Calculated properties

Q: What does DFT-r2SCAN give for ZrSnO₄ [I4̄m2]?
A: The cell volume per atom is 14.1 Å³ per atom.

Task: estimate the DFT-r2SCAN result for BiCu(PO₄)₂ [P2₁/m].
Answer: cell volume per atom 12.9 Å³ per atom

Q: What does DFT-r2SCAN give for Mo₃Te₄ [R3̄]?
A: The cell volume per atom is 26.4 Å³ per atom.
In experiments on it, the volume is 24.94 Å³/atom (293 K, diffraction).

Task: estimate the DFT-r2SCAN result for ZnBeSe₂ [Pmn2₁].
Answer: cell volume per atom 19.8 Å³ per atom

Task: estimate the DFT-r2SCAN result for NiAuF [Pmn2₁].
Answer: cell volume per atom 14.4 Å³ per atom

Task: estimate the r²SCAN+rVV10 result for ZrNCl [R3̄m].
Answer: cell volume per atom 17.3 Å³ per atom
As measured, it has a volume of 17.29 Å³/atom (diffraction).

Q: What does r²SCAN+rVV10 give for KCdCl3 [Pnma]?
A: The cell volume per atom is 25.1 Å³ per atom.

Task: estimate the r²SCAN+U result for KLiMnO₂ [C2/m].
Answer: cell volume per atom 13.4 Å³ per atom

Q: What does DFT-r2SCAN give for TlBiP₂S₆ [P2₁]?
A: The cell volume per atom is 25.0 Å³ per atom.
As measured, TlBiP2S6 (P21) has a volume of 23.81 Å³/atom (273 K, diffraction).

Task: estimate the DFT-r2SCAN result for OsSbS [P2₁/c].
Answer: cell volume per atom 18.7 Å³ per atom

Task: estimate the DFT-r2SCAN result for LaYZn₂As₂O₂ [P4mm].
Answer: cell volume per atom 18.1 Å³ per atom

Task: estimate the DFT-r2SCAN result for Cr₅Al₂C₃ [R3̄m].
Answer: cell volume per atom 10.8 Å³ per atom

Q: What does DFT-r2SCAN give for γ-Zn₃(PO₄)₂?
A: The cell volume per atom is 12.2 Å³ per atom.
In the lab, Zn3(PO4)2 (C2/c) shows a volume of 12.80 Å³/atom (diffraction).

Q: What does DFT-r2SCAN give for Zr₃N₂ [Immm]?
A: The cell volume per atom is 14.7 Å³ per atom.

Task: estimate the DFT-r2SCAN result for MgTiN2 [Pnma].
Answer: cell volume per atom 11.4 Å³ per atom

Q: What does DFT-r2SCAN give for CaZn₂Si₂O₇·H₂O [Aea2]?
A: The cell volume per atom is 11.2 Å³ per atom.
In experiments on it, the volume is 11.27 Å³/atom (293 K, diffraction).

Task: estimate the r²SCAN+U result for Cs₂TlVF₆ [R3̄m].
Answer: cell volume per atom 19.7 Å³ per atom
When Cs2TlVF6 (Fm-3m) is measured, the volume is 19.68 Å³/atom (diffraction).

Q: What does DFT-r2SCAN give for Ba3CaIr2O9 [P-3m1]?
A: The cell volume per atom is 14.0 Å³ per atom.

Q: What does DFT-r2SCAN give for Ba2Pd(PO4)2 [C2/m]?
A: The cell volume per atom is 16.4 Å³ per atom.

Task: estimate the DFT-r2SCAN result for Cs₂CaH₄ [I4/mmm].
Answer: cell volume per atom 23.4 Å³ per atom

Task: estimate the DFT-r2SCAN result for CaRh₆As₄ [P6̄m2].
Answer: cell volume per atom 15.5 Å³ per atom
When it is measured, the volume is 15.33 Å³/atom (diffraction).

Task: estimate the r²SCAN+rVV10 result for Cs₄SrI₆ [R3̄c].
Answer: cell volume per atom 50.9 Å³ per atom

Q: What does DFT-r2SCAN give for In3AsO7 [C2221]?
A: The cell volume per atom is 11.4 Å³ per atom.

Q: What does DFT-r2SCAN give for LiNbO3-type ZnTiO3 [R3c]?
A: The cell volume per atom is 10.3 Å³ per atom.

Task: estimate the DFT-r2SCAN result for SrO3 [Aea2].
Answer: cell volume per atom 14.2 Å³ per atom

Task: estimate the DFT-r2SCAN result for LaCoPO [P4/nmm].
Answer: cell volume per atom 16.4 Å³ per atom

Task: estimate the DFT-r2SCAN result for double perovskite Sr₂DyRuO₆.
Answer: cell volume per atom 13.7 Å³ per atom

Q: What does DFT-r2SCAN give for CoHC₅O₄ [C2/m]?
A: The cell volume per atom is 9.9 Å³ per atom.
Experiment gives CoHC5O4 (C2/m) a volume of 10.00 Å³/atom (150 K, diffraction).

Q: What does DFT-r2SCAN give for LaMn₂SiN [Cmcm]?
A: The cell volume per atom is 16.0 Å³ per atom.

Q: What does DFT-r2SCAN give for Na₂CdCl₄ [Pbam]?
A: The cell volume per atom is 23.6 Å³ per atom.

Task: estimate the r²SCAN+rVV10 result for InCl₃ [C2/m].
Answer: cell volume per atom 26.3 Å³ per atom

Q: What does r²SCAN+rVV10 give for Ca₂Sb₂S₅ [P2₁/c]?
A: The cell volume per atom is 25.1 Å³ per atom.
Measurements on it find a volume of 25.33 Å³/atom (diffraction).